Calculations on cubic TiRuNiAl in F-43m with r2SCAN+rVV10 yield an energy of formation of -0.72 eV per atom.

With PET-OMat-S (machine-learned potential), we obtain for hexagonal Os2B3 in P6_3/mmc a volume of 9.7 Å³ per atom.

Calculations on cubic Nb6IrPt in Pm-3 with DFT (PBEsol) yield a bulk modulus of 232 GPa.

Calculations on hexagonal Mg3PdAl3Ge2 in P-62m with WC yield a density of states within about 0.2 eV of the Fermi level of 0.194 states/eV per atom.

With MACE-MPA-0 (machine-learned potential), we obtain for monoclinic RuNiSi2 in Cm a shear modulus (Hill average) of 78.35 GPa, a Young's modulus (Hill average) of 207.2 GPa, a Poisson's ratio (Hill average) of 0.323, a longitudinal speed of sound in a polycrystal of 6.388 km/s, a transverse speed of sound in a polycrystal of 3.269 km/s and an elastic Debye temperature of 473.3 K.

Calculations on Cd2Hg2ZnS5 in R3m (+1.5% biaxial strain in the (0001) plane) with HSE06 hybrid DFT yield a lowest optical phonon at the zone centre (negative if imaginary) of 24.33 cm⁻¹.

Calculations on monoclinic BiIn2SbTe6 in Cm with rVV10 yield a lowest optical phonon at the zone centre (negative if imaginary) of 31.83 cm⁻¹.

With HSEsol, we obtain for tetragonal TbAgTe2 in P-42_1m (at a pressure of 1 GPa) a volume of 28.3 Å³ per atom.

With rVV10, we obtain for monoclinic ordered BiPTe2I0.5Br1.5 in Cm a volume of 33.1 Å³ per atom.

Calculations on orthorhombic ordered Cd0.5Hg0.5Se0.5Te0.5 in I2_12_12_1 with r2SCAN meta-GGA yield a lowest optical phonon at the zone centre (negative if imaginary) of 17.70 cm⁻¹.

Calculations on orthorhombic ordered Cs0.5Rb0.5NaTiO3 in Amm2 with r2SCAN meta-GGA (remark: without LO-TO splitting) yield a top optical phonon of 810 cm⁻¹.

With r2SCAN meta-GGA, we obtain for Mg3HgTe4 in P-43m (at 8 GPa) (remark: without LO-TO splitting) a top optical phonon of 323 cm⁻¹.

With r2SCAN+D3(BJ)-ATM, we obtain for monoclinic Ba2Al2O5 in C2/m (remark: doubtful) a hole mass (harmonic mean over directions) of 2.871 m_e.

Calculations on orthorhombic MgSiN2 in Pna2_1 ((100) biaxial strain, ε∥ = +2.25%, ε⊥ = 0) with HSE06 hybrid DFT yield a calculated band gap of 5.13 eV. In the lab, unstrained MgSiN2 (Pna21) shows a band gap of 5.6 eV (X-ray emission and absorption).

With DFT (PBEsol), we obtain for BaCd4La in F-43m (on the lattice of BaMg4La) a resistivity at 300 K of 64.7 μΩ cm.

Calculations on trigonal ordered NbZr0.5Ti0.5N2 in P3m1 with vdW-DF3-opt2 yield an energy of formation of -1.61 eV per atom.

With DFT (PBEsol), we obtain for monoclinic MgCdHgS3 in Cm a lowest optical phonon at the zone centre (negative if imaginary) of 36.88 cm⁻¹.

With MN15, we obtain for rhombohedral Pb4HgSSe4 in R3m a calculated smallest direct gap of 2.488 eV.

With DFT-LDA, we obtain for tetragonal YAu2Ga2 in I4/mmm a volume of 18.9 Å³ per atom.

Calculations on rhombohedral Ge4C in R3m ((0001) in-plane biaxial strain of +3%) with r2SCAN+SOC yield a volume of 19.3 Å³ per atom.

Calculations on triclinic ordered CuIn0.5Al0.5S1.5Se0.5 in P1 with DFT-LDA yield a hole mass (harmonic mean over directions) of 0.380 m_e.

With HSE06 hybrid DFT, we obtain for trigonal SrMgAu2Al2 in P-3m1 a lowest optical phonon at the zone centre (negative if imaginary) of 61.06 cm⁻¹.

With rVV10, we obtain for SbS2 in C2/m (-1% biaxial strain in the (001) plane) a volume of 24.0 Å³ per atom.

Calculations on rhombohedral Sc2SiTe in R-3m with v2-sregTM yield a density of states within about 0.2 eV of the Fermi level of 0.184 states/eV per atom and a mean Fermi velocity of 5.519 10⁵ m/s.

With DFT (PBEsol), we obtain for monoclinic Ga2B2AsPSb2 in C2 a volume of 19.3 Å³ per atom.

Calculations on Ag4Zn2Si2Se3S5 in P1 with GW (G₀W₀@r2SCAN) yield a calculated smallest direct gap of 2.652 eV.

With RPA@r2SCAN, we obtain for tetragonal Ga4CN2O in I-42m an energy of formation of -0.69 eV per atom.

With WC, we obtain for tetragonal BaMnGe in P4/nmm ((100) in-plane biaxial strain of -3%) a density of states within about 0.2 eV of the Fermi level of 1.018 states/eV per atom, a spin polarisation near the Fermi level of -36.92 % and a largest spin moment on one atom of 3.370 μB. Experimentally, unstrained BaMnGe (P4/nmm) has an ordered moment of 3.7 μB (powder, for Mn, neutron diffraction).

With PET-OMat-S (machine-learned potential), we obtain for orthorhombic TaVNi6 in Cmmm a shear modulus (Hill average) of 90.03 GPa, a Young's modulus (Hill average) of 236.2 GPa, a highest zone-centre vibration of the computed cell of 275.1 cm⁻¹, an energy of mixing from TaNi3 and VNi3 in the I4/mmm structure of 13.06 meV/atom, a Poisson's ratio (Hill average) of 0.312 and a longitudinal speed of sound in a polycrystal of 5.650 km/s.

Calculations on orthorhombic Zr2ZnIn in Pmmm with PET-OMAD-S (machine-learned potential) yield an energy of formation of -0.32 eV per atom.

Calculations on tetragonal Mn2NiAl3 in P4/mmm with DFT-LDA yield a net moment of 0.67 μB per atom.

Calculations on Ta3In in P4/mmm (-1.2% biaxial strain in the (100) plane) with HISS+SOC yield a volume of 18.3 Å³ per atom.